HSE06@PBE predicts that ordered Mg$_{0.5}$Hg$_{0.5}$Cl$_{2}$ in P$\bar{4}$m2 has a theoretical band-gap energy of 3.68 eV.

DFT (PBE) predicts that TaSbO$_{5}$ in Pm has a theoretical band-gap energy of 1.02 eV.

PBE+U predicts that Zn$_{15}$Os$_{8}$Eu$_{6}$ in Fm$\bar{3}$m has an E$_{form}$ of 0.09 eV per atom.

DFT (LDA) gives Ta2O5 in Pmm2 a lattice parameter a of 3.813 angstrom, a unit cell dimension b of 7.243 angstrom, a unit-cell parameter c of 6.160 angstrom, a density of 8.626 g/cc, an average nearest-neighbour interatomic distance of 1.925 angstrom and a shortest Ta–neighbor distance in the first coordination shell of 1.912 angstrom. Experimentally, Ta2O5 (phase not stated) has a density of 8.311 g/cm³.

AM05 predicts that MoTi in Cmmm ([100], [010] shear strain component = +3.6%) has a theoretical band-gap energy of 0.00 eV.

MEAM (force field) predicts that MnFe3 in Cmmm has a lowest Γ-point phonon frequency excluding acoustic modes (imaginary reported as negative) of 88.61 cm-1.

DFT (LDA) gives SC16 aluminium arsenide a bulk modulus of 74 GPa. Experimentally, AlAs (zincblende, F-43m) has a bulk modulus of 77 GPa.

GFN1-xTB (tight binding) gives Co2Ni2GeSi3 in Pm a bulk modulus of 121 GPa.

PBE+D3(BJ) predicts that Se in P3121 (-2% biaxial strain in the (0001) plane) has a strain energy of 2.224 meV per atom and an average in-plane stress (tensile positive) of -0.708 GPa.

DFT (r2SCAN) gives ordered YGa$_{1.5}$Al$_{0.5}$N$_{3}$ in Cm a Ga-site bond length averaged over the 6 nearest neighbours of 2.402 angstrom.

PET-MAD-S 1.6 (machine-learned potential) gives ordered Ga$_{1.5}$Al$_{0.5}$NP in P3m1 a lowest Γ-point phonon frequency excluding acoustic modes (imaginary reported as negative) of 71.16 cm-1.

DFT (PBE) predicts that TaNi3GeSi3 in Pm (-0.75% biaxial strain in the (001) plane) has an atomic volume of 13.6 A^3/atom.

DFT (PBEsol) predicts that rock-salt germanium monotelluride has a bulk modulus of 57 GPa. Experimentally, GeTe (rhombohedral, R3m) has a bulk modulus of 38.7 GPa (ceramic, 300 K, derived from ultrasonic sound velocities).

DFT (PBE) gives MgSnTe$_{2}$ in R$\bar{3}$m an atomic volume of 30.4 A^3/atom.

LAK predicts that Sn$_{3}$TiS$_{4}$Te$_{4}$ in C2/m (remark: doubtful: it includes the strain energy of another functional's geometry) has an E$_{form}$ of -0.44 eV per atom.

HSE03 predicts that a 2D sheet of molybdenum(IV) selenide (in-plane uniaxial ε = -1.2%, ⊥ shortest lattice translation) has a theoretical band-gap energy of 1.96 eV.

DFT (PBEsol) predicts that Al2PAs in P-4m2 has a bulk modulus of 79 GPa.

DFT (PBEsol) gives Co$_{3}$ZrB$_{2}$ in P6/mmm (keeping the GdCo$_{3}$B$_{2}$ lattice) a net spin moment of 0.00 Bohr magnetons per atom.

SCAN gives tungsten triselenide in P4/nmm (remark: doubtful: it includes the strain energy of another functional's geometry) an E$_{form}$ of 0.24 eV per atom.

DFT (PBE) gives Pb$_{3}$Ge$_{7}$ in Cm a Pb-site bond length averaged over the 4 nearest neighbours of 2.874 angstrom.

DFT (LDA) predicts that InNiZr$_{2}$Li in Cmmm (+1% isotropic strain within the (001) plane) has an atomic volume of 17.5 A^3/atom.

DFT (LDA) predicts that VSe2 in P-3m1 (on the lattice of SnSe2) has a D(E) averaged from about 0.2 eV below to about 0.2 eV above E$_{F}$ of 1.203 states/eV per atom, a spin polarisation near the Fermi level of 84.16 % and a largest local magnetic moment (spin contribution) of 1.256 Bohr magnetons.

DFT (PBEsol) predicts that ordered Hf$_{0.25}$Zr$_{0.75}$O$_{2}$ in P4/mmm (external pressure of 7.5 GPa) has an atomic volume of 10.5 A^3/atom.

DFT (PBE) predicts that ordered In$_{0.75}$Ga$_{0.125}$Al$_{0.125}$N in Pm (external pressure of 12 GPa) has an atomic volume of 13.7 A^3/atom.